DFT results

With PET-OMat-S (machine-learned potential), we obtain for zinc silicon nitride (I-42d) (-1% biaxial strain in the (110) plane) a volume of 10.4 Å³ per atom.
With hybrid DFT (HSE06), we obtain for Ba2CuAu (P63/mmc) (+0.75% uniaxial strain along [1-100]) a volume of 39.3 Å³ per atom.
With SG4, we obtain for Rb3TeH (Pm-3m) a volume of 34.3 Å³ per atom.
Experimentally, CdO (rocksalt, Fm-3m) has a highest zone-centre phonon of 262 cm⁻¹ (infrared measurements). With DFT (PBEsol), we obtain for cadmium(II) oxide (P3m1) (remark: without LO-TO splitting) a top optical phonon of 447 cm⁻¹.
With DFT (PBEsol), we obtain for TiPdNiGa (F-43m) (on the lattice of TiPdNiAl) (remark: without LO-TO splitting) a top optical phonon of 224 cm⁻¹.
With PBEsol+DMFT, we obtain for TaMo2CN2 (Cm) a largest lasting moment of a d shell in the paramagnet of 0.099 μB, a largest instantaneous moment of a d shell of 1.680 μB and a mass enhancement of the quasiparticles of 1.085.
With HISS, we obtain for SrInGeH (P3m1) (remark: without LO-TO splitting) a top optical phonon of 1127 cm⁻¹.
Calculations on LaY2C3O9F3 (Amm2) with DFT (r2SCAN) (remark: doubtful: the cell and its end members may not have kept one structure) yield an energy of mixing from LaCO3F and YCO3F in the P-62m structure of 8.857 meV/atom.